PET-OMat-S+D3(BJ) (machine-learned potential) predicts that KLaNBr (R3m) (+0.8% biaxial strain in the (11-20) plane) has a ΔE vs. the undeformed cell of 0.740 meV per atom and an average in-plane normal stress (+ tensile, − compressive) of 0.596 GPa.

PBE+D3(BJ) gives Mo2S3Se (P3m1) a volume of 17.8 Å3/atom.

LDA gives Rb2VNbO6 (Fm-3m) (remark: doubtful: it includes the strain energy of another functional's geometry) a ΔEf of -2.59 eV per atom.

GW (G0W0 from PBE) gives α-GeTe (R3m) a computed minimum direct band gap of 0.518 eV.

LDA predicts that a two-dimensional (2D) nanosheet of BiNbSe4 has a computed band gap of 0.00 eV.

PET-MAD-S 1.6 (machine-learned potential) predicts that Pd8PI (P-4) (-1% uniaxial strain along [110]) has a volume of 16.3 Å3/atom.

LDA predicts that TiSiO4 (P321) (remark: doubtful: it includes the strain energy of another functional's geometry) has a ΔEf of -3.17 eV per atom.

GGA-PBEsol gives RbH8InN4 (P4/n) (-1.5% biaxial strain in the (001) plane) a conduction-band effective mass of 0.40 m_0.

GGA-PBE predicts that Sn3Si2C3 (P3m1) has a ΔEf of 0.61 eV per atom.

GGA-PBEsol predicts that hexagonal LiZnSb (P63mc) (remark: without LO-TO splitting) has a maximum zone-center phonon frequency (no LO-TO splitting) of 265 1/cm.

PET-MAD-S 1.6 (machine-learned potential) predicts that HfTi2N3 (P-3m1) has a bulk modulus K of 236 GPa.

GGA-PBEsol gives SnGeBi2Te5 (Cm) (+3.6% uniaxial strain along [100], other dimensions held) a ΔE vs. the undeformed cell of 7.557 meV per atom and a uniaxial stress σ (positive in tension) of 2.001 GPa.

GGA-PBE predicts that willemite-II Si3N4 (-1% biaxial strain in the (001) plane) has a computed minimum direct band gap of 4.272 eV. When unstrained Si3N4 (Fd-3m) is measured, the band gap is 5.05 eV.

PET-MAD-S 1.6 (machine-learned potential) gives LiNbO2 (P63/mmc) (+1% biaxial strain in the (11-20) plane) a ΔE vs. the undeformed cell of 1.800 meV per atom and an average in-plane normal stress (+ tensile, − compressive) of 2.920 GPa.

GGA-PBEsol predicts that CsKTeCl6 (F-43m) has an ε∞ (isotropic average) of 3.168, a directionally averaged long-wavelength refractive index of 1.780 and a birefringence n∥ − n⊥ relative to the optic axis of 0.000.

GGA-PBE predicts that Zn5SSe3Te (Imm2) (-1.6% biaxial strain in the (001) plane) (remark: doubtful) has an ε∞ (isotropic average) of 7.455 and a directionally averaged long-wavelength refractive index of 2.730.

revPBE gives RbNaCuBr4 (I-4m2) (remark: doubtful: the smearing may have much effect on the result) a net spin moment of 0.00 μ_B/atom.

GGA-PBEsol predicts that orthorhombic V2O5 (Pmmn) (-2.4% biaxial strain in the (001) plane) has a volume of 12.7 Å3/atom. As measured, unstrained V2O5 (Pmmn) has a volume of 12.65 Å³/atom (diffraction).

PBE+D3(BJ) predicts that CdI2-type MgI2 (P-3m1) has a volume of 33.5 Å3/atom. When it is measured, the volume is 34.18 Å³/atom (150 K, diffraction).

GGA-PBEsol predicts that Li2FeMn3O8 (R3m) has a net spin moment of 0.28 μ_B/atom.

LDA gives MnFe2Al (R-3m) (+2% biaxial strain in the (11-20) plane, other dimensions held) an average nearest-neighbor distance of 2.417 angstrom, a d_min(Fe–first shell) of 2.416 angstrom and a longest Fe bond length in the first coordination shell of 2.453 angstrom.

SevenNet-0 (machine-learned potential) gives TiAgAl2 (P4/mmm) (at 4.5 GPa) (remark: without LO-TO splitting) a maximum zone-center phonon frequency (no LO-TO splitting) of 307 1/cm.

GGA-PBEsol predicts that Zn3PSb (Cmme) (at 16 GPa) has a near-Fermi-level density of states (DOS, window half-width ≈ 0.4 eV) of 0.218 states/eV per atom.

PET-OMAD-S (machine-learned potential) gives CdSnSbCl (Amm2) a volume of 25.4 Å3/atom.